Computed values

According to DFT (r2SCAN), LiMn2NS (P4/mmm) has a theoretical least direct gap of 0.89 eV.
At the hybrid DFT (HSE06) level, Li2FeVO4 (Imm2) shows a theoretical least direct gap of 2.35 eV and a density of 4.35 g/cm³.
At the hybrid DFT (HSE06) level, ordered Cs₀.₅Li₁.₅CdSe₂ (P-3m1) shows a theoretical least direct gap of 2.14 eV.
At the DFT (r2SCAN) level, VNiO₄ (C2/c) shows a theoretical least direct gap of 0.72 eV.
At the r2SCAN+rVV10 level, N₂H₈TcCl₆ (Fm-3m) shows a theoretical least direct gap of 2.07 eV.
At the DFT (r2SCAN) level, IrKF₆ (P4₂/m) shows a theoretical least direct gap of 0.54 eV.
At the r2SCAN+rVV10 level, WOsLiO₆ (P2₁/c) shows a theoretical least direct gap of 0.67 eV.
According to hybrid DFT (HSE06), BaPtC₄N₄ (C2/m) has a theoretical least direct gap of 5.06 eV.
At the hybrid DFT (HSE06) level, Hf₄Lu₂Ba₄O₁₅ (P2₁) shows a theoretical least direct gap of 5.06 eV, a density of 8.61 g/cm³ and an energy above competing phases of 51 meV/atom.
According to r2SCAN+rVV10, P₂O₅ (Pmn2₁) has a theoretical least direct gap of 5.83 eV.
According to hybrid DFT (HSE06), Ga₄SiS₄ (I-4) has a theoretical least direct gap of 3.08 eV.
According to hybrid DFT (HSE06), AuRbF₄ (C2/m) has a theoretical least direct gap of 4.89 eV.
At the hybrid DFT (HSE06) level, AgLuTe₂ (P2₁/m) shows a theoretical least direct gap of 1.78 eV.
At the hybrid DFT (HSE06) level, Ba2SbCl (Pnma) shows a theoretical least direct gap of 1.16 eV.
According to hybrid DFT (HSE06), SrLiF₃ (R-3c) has a theoretical least direct gap of 9.70 eV, a density of 4.32 g/cm³ and an energy above competing phases of 59 meV/atom.
According to DFT (r2SCAN), Eu₂S₃O₁₂ (C2) has a theoretical least direct gap of 0.41 eV.
At the hybrid DFT (HSE06) level, Th₃N₄ (R-3m) shows a theoretical least direct gap of 2.86 eV.
At the hybrid DFT (HSE06) level, HgTe (Pnma) shows a theoretical least direct gap of 1.51 eV. In experiments on HgTe (F-43m), the band gap is 0 eV (a semimetal, at an unstated temperature).
According to hybrid DFT (HSE06), TiBeN₂ (P3m1) has a theoretical least direct gap of 3.02 eV.
According to hybrid DFT (HSE06), NaSbF₆ (Fm-3m) has a theoretical least direct gap of 7.71 eV.
According to hybrid DFT (HSE06), BaLiAsP₆ (P2₁/m) has a theoretical least direct gap of 2.23 eV.
At the r2SCAN+D3 level, S2O3F4 (P1) shows a theoretical least direct gap of 4.20 eV.
At the hybrid DFT (HSE06) level, TiBaO₃ (P6₃/mmc) shows a theoretical least direct gap of 3.30 eV. In experiments on TiBaO3 (P4mm), the smallest direct gap is 3.05 eV (298 K, optical absorption).
At the DFT (PBEsol) level, LuBiB₂O₆ (P-1) shows a theoretical least direct gap of 4.22 eV.